Compound	Symmetry	System	measured	Functional	Remark	Result
wurtz-stannite copper zinc silicon sulfide	-	-	smallest direct gap = 3.48 eV (wurtz-stannite, single crystal, E parallel to c, extrapolated to 0 K, piezoreflectance)	DSH	-	theoretical direct band gap 3.275 eV
SnPbTeSe	P2$_1$/m	+2.4% shear, axes [100] and [010]	-	HSE06	-	theoretical direct band gap 0.522 eV
Li$_5$YF$_8$	I$\bar{4}$m2	cell parameters taken from LaLi$_5$F$_8$	-	HSE06	doubtful: two programs disagree under PBEsol	theoretical direct band gap 9.489 eV
Sn$_2$ZrO$_6$	P$\bar{3}$1m	-	-	revPBE0	-	theoretical direct band gap 5.819 eV
Al$_3$GaBAs$_5$	R3m	under biaxial strain of -1.5% in the (0001) plane	-	MVS	-	theoretical direct band gap 0.992 eV
ordered Rb$_{0.5}$Li$_{0.5}$HI$_2$	I222	-	-	HSE06	-	theoretical direct band gap 4.701 eV; hole effective mass m$_h$* harmonically averaged over directions 0.820 m_e
GaPSiS	P3m1	-	-	HSEsol	-	theoretical direct band gap 2.674 eV
Al$_2$S$_2$Se	Cc	cell parameters taken from Ga$_2$S$_2$Se	-	HSE06	-	theoretical direct band gap 3.925 eV
Mg3NBi	Pm-3m	at 5 GPa	-	HSE06	-	theoretical direct band gap 1.620 eV
CdB$_2$TiO$_6$	R$\bar{3}$	-	-	HSE06	-	theoretical direct band gap 4.657 eV; hole effective mass m$_h$* harmonically averaged over directions 1.100 m_e; isotropic shear modulus μ (Hill approximation) 67.65 GPa; modulus of elasticity (Hill average) 176.6 GPa; elastic stiffness c11 332.9 GPa; elastic stiffness c12 118.0 GPa
InAl2BAs4	P3m1	on the lattice of InAl2BP4	-	HSE06	-	theoretical direct band gap 0.217 eV
RbKAuAs	P21/m	-2.25% biaxial strain in the (010) plane	-	DSH	-	theoretical direct band gap 2.028 eV
AuLaSO$_2$	P2$_1$	under biaxial strain of -2.4% in the (001) plane	-	SCAN	-	theoretical direct band gap 1.842 eV
ordered In$_{0.25}$Ga$_{0.75}$P$_{0.5}$As$_{0.5}$	Cm	-	-	HSE06	-	theoretical direct band gap 1.509 eV
ordered Na$_{0.5}$Li$_{0.5}$MgI$_3$	Cm	-	-	PBEsol	-	theoretical direct band gap 3.241 eV
Hf$_2$Ba$_3$O$_7$	I4/mmm	under biaxial strain of -1.5% in the (100) plane	-	GW (G0W0@r2SCAN)	-	theoretical direct band gap 5.175 eV
InLiCs$_2$F$_6$	P$\bar{3}$m1	-	-	vdW-DF-cx	-	theoretical direct band gap 5.751 eV
HfSn$_2$GeN$_4$	Cm	-	-	HSE06	-	theoretical direct band gap 2.266 eV
silver aluminium sulfide	P$\bar{4}$m2	at a pressure of 0.5 GPa	AgAlS2 (I-42d) at ambient pressure: band gap = 3.13 eV (single crystal, room-temperature gap)	rev-vdW-DF2	-	theoretical direct band gap 1.441 eV
barium disulfide	I4/mcm	under biaxial strain of +0.5% in the (001) plane	-	PBEsol+SOC	-	theoretical direct band gap 1.679 eV
In2S3	R-3c	-	In2S3 (β, tetragonal, spinel type, I41/amd): smallest direct gap = 2.03 eV	DD-RSH-CAM	-	theoretical direct band gap 1.768 eV
indium vanadate-III	-	-	-	PBEsol	-	theoretical direct band gap 3.132 eV
ZrSrP$_2$O$_8$	C2/m	cell parameters taken from SrZrAs$_2$O$_8$	-	HSE06	-	theoretical direct band gap 5.666 eV
CdHgZn6Te8	P3m1	-	-	DD-r2SCANH	-	theoretical direct band gap 1.499 eV
SbTeCl	P63mc	-	-	LDA (VWN)	-	theoretical direct band gap 0.811 eV
TlAgGeF$_6$	P312	-	-	LMBJ	-	theoretical direct band gap 5.199 eV
GaIn$_2$NaI$_4$	P2/m	-	-	evGW0@PBEsol	-	theoretical direct band gap 2.176 eV
Al2Ga2SbAs3	Pmm2	+1.5% biaxial strain in the (001) plane	-	r2SCAN	-	theoretical direct band gap 0.959 eV
InGaAl2Sb2As2	Cm	+3.6% uniaxial strain along [010]	-	M06-2X	-	theoretical direct band gap 3.301 eV
TaBa$_2$NaO$_5$	Immm	-	-	DD-RSH-CAM	-	theoretical direct band gap 5.750 eV
AlLaTe$_2$	Pm	uniaxially strained by -3.6% along [001], zero transverse strain	-	HSE06	-	theoretical direct band gap 0.803 eV; strain-induced change in total energy 14.33 meV per atom; σ$_{uniaxial}$ (tensile > 0) -4.620 GPa
ordered GeS$_{0.5}$Se$_{1.5}$	Cm	under biaxial strain of -2.4% in the (001) plane	-	QSGW	-	theoretical direct band gap 3.095 eV